Computed values

BLYP gives alpha-samarium [No. 166] (remark: 4f moments left out) a net magnetic moment μ of 0.00 μB per atom.

DFT-PBE predicts that spinel LiTi2O4 [No. 227] has an E_form of -2.86 eV/atom.

HSEsol predicts that CeWO4Cl [No. 7] has an E_form of -2.75 eV/atom.

AM05 gives fluorite-type lanthanum dihydride an E_form of -0.61 eV/atom. Measurements on LaH2 (Fm-3m) find a formation enthalpy of -210 kJ/mol, or -0.726 eV/atom.

BEEF-vdW predicts that monazite-type lead chromate has a unit-cell edge length a of 6.998 Å, a unit-cell parameter b of 7.715 Å, a lattice constant c of 8.901 Å and a unit-cell angle β of 126.72 °. Measurements on it find b = 7.438 Å (single crystal, single-crystal X-ray diffraction, on the paper's own axes).

MS2 gives CaMn2O4 marokite a m_spin(Mn) of 3.10 μB. Experimentally, CaMn2O4 (Pbcm) has an ordered moment of 3.6 μB (orthorhombic, for Mn, 4.2 K).

PBE+U, Reuss's bound, as under hydrostatic pressure predicts that triclinic CuWO4 [P-1] has a bulk modulus K of 38 GPa. Measurements on CuWO4 (P-1) find a bulk modulus of 139 GPa.

PBE0 predicts that zircon-type scandium phosphate has a computed E_g^dir of 7.78 eV.

rev-vdW-DF2 predicts that D023 zirconium trialuminide has a unit-cell edge length a of 4.004 Å and a lattice constant c of 17.284 Å. Experimentally, it has a = 4.014, c = 17.315 Å (powder X-ray diffraction).

DFT (LDA) predicts that hcp Hf [P63/mmc] has a V/N of 20.8 A^3/atom. Measurements on it find a volume of 22.38 Å³/atom (diffraction).

DFT-r2SCAN gives antifluorite magnesium plumbide an elastic modulus C33 of 80.0 GPa, an elastic modulus C44 of 36.4 GPa and an elastic modulus C66 of 36.4 GPa. Experiment gives Mg2Pb (Fm-3m) a C44 of 30.9 GPa.

B3LYP predicts that perovskite rubidium manganese fluoride has a m_spin(Mn) of 4.27 μB.

rVV10 predicts that hcp Tm [P63/mmc] has a V/N of 30.3 A^3/atom. Experiment gives it a volume of 30.27 Å³/atom (diffraction).

r2SCAN+D3 gives rock-salt quicklime a bulk modulus K of 121 GPa. As measured, it has a bulk modulus of 105.9 GPa (polycrystal, 298 K, adiabatic).

AM05 gives Na3WO4Cl [No. 129] a unit-cell edge length a of 7.573 Å and a lattice constant c of 5.384 Å. In experiments on it, a = 7.518, c = 5.36 Å (293 K, diffraction).

LAK gives Ta4AlC3 MAX phase a rigidity modulus μ of the isotropic aggregate of 160 GPa, an E_iso of 394 GPa, a ν (polycrystalline) of 0.233, an elastic modulus C11 of 459 GPa, an elastic modulus C12 of 157 GPa and an elastic modulus C13 of 148 GPa. Experimentally, it has a shear modulus of 132 GPa, a Young's modulus of 324 GPa (β, 413 MAX phase) and a Poisson's ratio of 0.23 (β).

SCAN gives beta-selenium tetrachloride a unit-cell edge length a of 16.591 Å, a unit-cell parameter b of 10.028 Å, a lattice constant c of 14.940 Å and a unit-cell angle β of 116.56 °.

DFT (LDA) gives YbTe [Fm-3m] an E_form of -1.58 eV/atom.

DFT-PBE predicts that orthorhombic beryllium silicon nitride [No. 33] has a unit-cell edge length a of 5.000 Å, a unit-cell parameter b of 5.775 Å and a lattice constant c of 4.701 Å. In experiments on it, a = 2.869, c = 4.668 Å (mean value; basic cell, superstructure ignored, on the paper's own axes).

optB86b-vdW gives Ta2NiS5 [Cmcm] a V/N of 19.5 A^3/atom.

HSE06+D3 gives BaV6O11 [No. 194] a computed VBM–CBM gap of 1.52 eV.

G0W0 from HSE06 predicts that Pb3Bi(PO4)3 [Cc] (on the r2SCAN structure) has a computed VBM–CBM gap of 6.38 eV.

GLLB-SC predicts that Hg3Se2Br2 [No. 12] (lattice parameters and atomic positions from r2SCAN+rVV10) has a computed VBM–CBM gap of 2.59 eV. Measurements on it find a band gap of 2.22 eV (direct).

r2SCANh gives AlV4S8 [No. 216] a computed VBM–CBM gap of 1.16 eV.

r2SCAN0 predicts that Cr23C6 [No. 225] has a m_spin(Cr) of 3.80 μB.

DFT (LDA) gives Fe7C3 [No. 62] a m_spin(Fe) of 1.25 μB.

rev-vdW-DF2 gives L12 YPd3 a V/N of 17.2 A^3/atom. In experiments on it, the volume is 16.89 Å³/atom (diffraction).

SCAN gives A15 Nb3Ge [Pm-3n] an E_form of -0.36 eV/atom.

B3LYP gives Pb2O3 (lead sesquioxide) [No. 14] a unit-cell edge length a of 7.717 Å, a unit-cell parameter b of 5.745 Å, a lattice constant c of 7.989 Å and a unit-cell angle β of 112.67 °.

PBE0 predicts that GdCd4O(BO3)3 [No. 8] has a V/N of 12.1 A^3/atom. As measured, it has a volume of 12.04 Å³/atom (293 K, diffraction).

revPBE predicts that GdSi (gadolinium monosilicide) [No. 62] (remark: in its own antiferromagnetic order) has a net magnetic moment μ of 0.00 μB per atom. As measured, it has a saturation moment per atom of 3.65 μB (single crystal, in a saturating field, 4.2 K, pulsed-field magnetization up to 40 T).

BLYP gives C15b ZrNi5 a longitudinal sound speed c_l of 5.59 km/s, a S-wave velocity V_S of 2.92 km/s and a Debye temperature T_D of 411 K. In the lab, it shows a Debye temperature of 485 K (AuBe5 type).